DFT results

PBEsol run on ZrAg5 in #189 finished: cell volume per atom = 17.4 Å³/atom
r2SCAN run on WCu4 in #139 finished: lowest optical-branch frequency at the BZ center (negative for an imaginary mode) = 93.14 cm⁻¹
r2SCAN run on L10 VIr in #123 finished: D_calc = 14.80 g/cc, average nearest-neighbor distance ⟨dNN⟩ = 2.657 angstrom, lattice parameter a = 2.738 angstrom, unit-cell parameter c = 3.641 angstrom, average distance from the Ir site to its 12 nearest neighbors = 2.684 angstrom [observed: a = 2.77, c = 3.651 Å (diffraction)]
PBEsol run on ScSnTe in P4/nmm, +1% biaxial strain in the (001) plane finished: cell volume per atom = 24.5 Å³/atom
PBEsol run on CsAgCdO2 in #12, lattice fixed to that of CsNaCdO2 (remark: without LO-TO splitting) finished: top zone-centre optical mode = 507 cm⁻¹
LDA run on Bi2O2Se in I4/mmm, at 10 GPa finished: cell volume per atom = 16.2 Å³/atom [observed: Bi2O2Se (I4/mmm) at ambient pressure: volume 18.49 Å³/atom (diffraction)]
EV93 run on In3TaS4 in #217 finished: one-third of the trace of the high-frequency dielectric tensor = 7.417, polarization-averaged long-wavelength refractive index = 2.723, extraordinary minus ordinary refractive index = 0.000
r2SCAN run on Al4P2AsSb in P3m1 finished: effective mass of electrons = 0.38 m_0
PBEsol run on hcp Co in P63/mmc, +1% uniaxial strain along [1-100] (remark: without LO-TO splitting) finished: top zone-centre optical mode = 266 cm⁻¹
PBEsol run on K2SbO3F in I4mm finished: E_form = -1.87 eV per atom
r2SCAN run on TlInTi2O7 in #5 finished: E_form = -2.37 eV per atom
r2SCAN run on Ga2Al3P2Sb3 in #160 finished: lattice parameter a = 4.152 angstrom, unit-cell parameter c = 51.15 angstrom, D_calc = 4.225 g/cc, average nearest-neighbor distance ⟨dNN⟩ = 2.485 angstrom
OFR2 run on AlSiSe in #166, lattice fixed to that of AlSiS finished: computed band gap = 1.00 eV
r2SCAN run on TiCo2Pt in #123, (001)-plane biaxial strain: -2.25%, cell clamped out of plane (remark: doubtful; without LO-TO splitting) finished: top zone-centre optical mode = 281 cm⁻¹
HSE06 run on tetragonal potassium azide in #140 finished: computed direct gap Eg,dir = 5.565 eV
PBEsol run on Mg3BeSe4 in #215 finished: E_form = -1.07 eV per atom
PBEsol run on TiNbRu3Al in Amm2 (remark: without LO-TO splitting) finished: top zone-centre optical mode = 329 cm⁻¹
AM05 run on LaAu4Sb in #216 (remark: doubtful: the average over energy may be far from the value at the Fermi level itself, and can even change the other way) finished: near-Fermi-level density of states (DOS, window half-width ≈ 0.2 eV) = 0.292 states/eV per atom
rMGGAC run on Z-phase TaCrN, -0.75% isotropic strain within the (001) plane finished: computed band gap = 0.00 eV
r2SCAN run on Ge4S5O3 in #1 finished: E_form = -0.82 eV per atom
HSE06 run on CaLaTeSe in #160 finished: near-Fermi-level density of states (DOS, window half-width ≈ 0.2 eV) = 0.378 states/eV per atom, average Fermi velocity = 5.949 10⁵ m/s
r2SCAN run on MgCu2HfTe4 in #121 (remark: without LO-TO splitting) finished: top zone-centre optical mode = 245 cm⁻¹
GW (G₀W₀@r2SCAN) run on Sr5AsP7 in Cm finished: computed direct gap Eg,dir = 2.080 eV
MACE-MPA-0 (machine-learned potential) run on TiAlCu2 in #129 finished: E_form = -0.22 eV per atom
PBE0-1/3 run on Cd3ZnTe4 in #38, uniaxial [100] strain of +1.5% (remark: without LO-TO splitting) finished: top zone-centre optical mode = 163 cm⁻¹
HSE06 run on CoSnCl5F in #1 finished: effective mass of electrons = 0.71 m_0
HSE06+D3 run on cinnabar (mercury(II) sulfide), under +1.5% shear between [0001] and [1-100] finished: computed band gap = 2.57 eV [observed: unstrained HgS (cinnabar (alpha), P3121): band gap 2.1 eV (direct)]
rev-vdW-DF2 run on SrZnO2 (strontium zincate) in #63 finished: direction-averaged hole mass mh (harmonic mean) = 1.093 m_0
CHGNet 0.3.0+D3(BJ) (machine-learned potential) run on Rb2BiSbO4 in C2, -1.5% uniaxial strain along [100] finished: cell volume per atom = 20.4 Å³/atom
GFN1-xTB (tight binding) run on BP (boron monophosphide) in #187, uniaxial [1-100] strain of -2% finished: cell volume per atom = 15.7 Å³/atom [observed: unstrained BP (F-43m): volume 11.68 Å³/atom (diffraction)]
PBEsol run on Ca4S3Se in #221 finished: cell volume per atom = 23.1 Å³/atom
PET-MAD-S 1.6 (machine-learned potential) run on Cs2Li3At5 in #12, +2.4% isotropic strain within the (100) plane (remark: doubtful: it relaxed to a cell whose proportions differ from the given one's by over 8%) finished: cell volume per atom = 45.4 Å³/atom